SrBr2 in Pbca
functional: r2SCAN+rVV10
volume: 33.0 Å³/atom
measured: SrBr2 (P4/n): volume 32.08 Å³/atom (diffraction)

orthorhombic SnGa3Zr2 in Pmma
functional: DFT (r2SCAN)
calculated band gap: 0.00 eV

orthorhombic scandium oxyfluoride in Fddd
functional: DFT (r2SCAN)
net magnetic moment: 0.00 μB/atom

monoclinic Nb2ThN4 in C2/m
functional: DFT (r2SCAN)
volume: 14.0 Å³/atom

Ge, doped with 10^15.4 cm⁻³ Zn, grown at 700 °C
functional: VASP (PBEsol)
remark: an upper limit
log10 of the compensating charge per cm³: 12

ZrNCl in R-3m
functional: r2SCAN+rVV10
density: 4.50 g/cm³
energy above competing phases: -194 meV/atom
cohesive energy: 6.22 eV/atom

orthorhombic CdBaO2 in Pnma
functional: DFT (r2SCAN)
calculated least direct gap: 1.55 eV

tetragonal BiMgBaF in P4/nmm
functional: DFT (r2SCAN)
density: 6.00 g/cm³
energy above competing phases: -20 meV/atom
cohesive energy: 3.83 eV/atom

tetragonal ScSiTe in P4/nmm
functional: r2SCAN+D4
density: 5.25 g/cm³
energy above competing phases: 194 meV/atom
states at Fermi level: 0.45 per eV per atom

CuI, doped with 10^15 cm⁻³ Zn, grown at 200 °C with anion share 0.85
functional: HSE (33% exact exchange) defect energies with mass action
remark: an upper limit
log10 of the compensating charge per cm³: 12

α-MgCl2 in R-3m, (0001) surface
functional: r2SCAN+rVV10
ionization energy: 8.63 eV

K2Cd2O3 in P21/c
functional: r2SCAN, of the electrons alone, at long wavelengths
refractive index: 2.045
birefringence: 0.084